Simulation summary

Be₂PdS₃ (P-4m2)
functional: HSE
calculated minimum direct band gap: 2.08 eV
density ρ: 3.88 g/cm3
energy relative to the most stable decomposition products: 5 meV/atom

SmSCl (Pmmn)
functional: HSE
remark: 4f levels left out
calculated minimum direct band gap: 3.68 eV

CaSnN₂ (Pna2₁)
functional: HSE
calculated minimum direct band gap: 2.47 eV
observed: CaSnN2 (R-3m): band gap 2.3 eV (UV-vis diffuse reflectance)

K₂CuBr₃ (Pnma)
functional: HSE
calculated minimum direct band gap: 3.73 eV

ZnWN₂ (P6₃/mmc)
functional: HSE
calculated minimum direct band gap: 2.20 eV
density ρ: 11.66 g/cm3

cubic ruthenium ditelluride
functional: HSE
calculated minimum direct band gap: 1.02 eV

ordered Cs₂Te₀.₅S₂.₅ (Pmn2₁)
functional: HSE
calculated minimum direct band gap: 2.14 eV
calculated fundamental gap including spin–orbit effects: 2.09 eV

La3Si2O8Cl (C2/c)
functional: HSE
calculated minimum direct band gap: 6.92 eV

NiAs-type magnesium selenide
functional: HSE
calculated minimum direct band gap: 3.39 eV
density ρ: 4.17 g/cm3
energy relative to the most stable decomposition products: 24 meV/atom
observed: MgSe (phase not stated): density 4.21 g/cm³; MgSe (zinc blende, F-43m): band gap 4.05 eV (300 K)

KAs₂F₇ (Fmm2)
functional: HSE
calculated minimum direct band gap: 5.59 eV

CaSiF₆ (calcium fluorosilicate) (Fm-3m)
functional: HSE
calculated minimum direct band gap: 9.72 eV

HfGeTe4 (C2/m)
functional: HSE
calculated minimum direct band gap: 0.41 eV